First-principles data

Sc3In2N5 [I4/mmm]; r2SCAN+D3(BJ); bulk modulus K: 207 GPa
YLuSi2O7 [C2]; PBEsol; bulk modulus K: 151 GPa
rock-salt TaC [Fm-3m]; PET-MAD-S 1.6 (machine-learned potential); bulk modulus K: 256 GPa; vs experiment: bulk modulus 344 GPa (room-temperature experiment of Brown et al. 1966)
TaNbN [Cm]; MACE-MPA-0 (machine-learned potential); bulk modulus K: 277 GPa
LiReO4 [Fd-3m]; SevenNet-l3i5 (machine-learned potential); bulk modulus K: 37 GPa
TaNbBi2 [C2]; PET-OMat-S+D3(BJ) (machine-learned potential); bulk modulus K: 127 GPa
ZrSi5C4Ge2 [Pmm2]; PET-OMat-S (machine-learned potential); bulk modulus K: 130 GPa
Li4SrSe2Br2 [P4/mmm]; PBE; bulk modulus K: 24 GPa
Ni2InAl3 [Fmm2]; MACE-MPA-0 (machine-learned potential); bulk modulus K: 96 GPa
AlGa2PAs2 [Imm2]; PET-OMat-S (machine-learned potential); bulk modulus K: 67 GPa
GaY2BAs4 [Pm]; PET-MAD-S 1.6 (machine-learned potential); bulk modulus K: 73 GPa
wurtzite BP [P63mc]; PBEsol; bulk modulus K: 170 GPa; vs experiment: BP (F-43m): bulk modulus 173 GPa
Rb4CrPtF12 [R-3m]; PET-OMat-S (machine-learned potential); bulk modulus K: 16 GPa
Ir4GeSi3 [R3]; PET-OMat-S (machine-learned potential); bulk modulus K: 228 GPa
Sc3Al2N5 [Immm]; PBEsol; bulk modulus K: 227 GPa
cubic PbHfO3 [Pm-3m]; PET-OMAD-S (machine-learned potential); bulk modulus K: 173 GPa; vs experiment: PbHfO3 (orthorhombic perovskite, Pbam): bulk modulus 142 GPa